Calculated properties

Within LDA, ordered Cs0.5K0.5MgSb0.25P0.75 (I4mm, tetragonal) is found to have a bulk modulus of 27 GPa.

Within PBEsol, YMnIr2Al (I-4m2) (remark: not the ground state) is found to have a bulk modulus of 146 GPa.

CuCoTi (Cmcm, orthorhombic) was studied in r2SCAN, where its bulk modulus equals 181 GPa.

Within r2SCAN, ordered Sr0.5Ca0.5PdAu4 (Imm2, orthorhombic) is found to have a bulk modulus of 113 GPa.

Zn6MgO7 (R3m, rhombohedral) was studied in PBEsol, where its bulk modulus equals 141 GPa.

MgCu2SiSe4 (I-42m) was studied in HISS, where its bulk modulus equals 65 GPa.

La2YO3 (P-3m1) was studied in GAM, where its bulk modulus equals 107 GPa.

Ag2Au7Cu (C2, monoclinic) was studied in EAM (force field), where its bulk modulus equals 153 GPa.

Within PBEsol, Bi4Sc7Zr (I-42m, tetragonal) is found to have a bulk modulus of 74 GPa.

Within PBEsol, Ag3Lu2Ba (P4/mmm, tetragonal) is found to have a bulk modulus of 58 GPa.

rhombohedral BaTiO3 (R3m) was studied in PBEsol, where its bulk modulus equals 124 GPa. In experiments on it, the bulk modulus is 124 GPa (rhombohedral perovskite, 175 K, high-pressure neutron powder diffraction).

delafossite InAgO2 was studied in r2SCAN, where its bulk modulus equals 127 GPa.